PBE gives MnOF in Pnma a volume of 13.5 Å³/atom.

r2SCAN gives Li4UO5 in I4/m (no spin) a volume of 9.9 Å³/atom.

r2SCAN predicts that ErMo2Ga4 in I4/mmm has a volume of 16.6 Å³/atom.

r2SCAN predicts that RbVI3 in P63/mmc has a volume of 38.7 Å³/atom. In the lab, RbVI3 (P63cm) shows a volume of 37.76 Å³/atom (diffraction).

r2SCAN predicts that TiNiAl in Cmcm has a volume of 13.8 Å³/atom.

r2SCAN predicts that neptunium dodecaboride in Fm-3m has a volume of 8.1 Å³/atom.

r2SCAN predicts that Pb3Bi2Ge3O12 apatite has a volume of 15.7 Å³/atom.

optB86b-vdW predicts that AuSe2Cl in Cmcm has a volume of 22.9 Å³/atom.

r2SCAN predicts that WTc3N4Cl8 in C2 has a volume of 21.0 Å³/atom.

r2SCAN predicts that manganous sulfide in P4/nmm has a volume of 21.0 Å³/atom. Experiment gives MnS (F-43m) a volume of 21.95 Å³/atom (diffraction).

r2SCAN gives FeAg7O2 in R-3m a volume of 15.3 Å³/atom.

r2SCAN+rVV10 gives SnWO3 in P-1 a volume of 15.1 Å³/atom.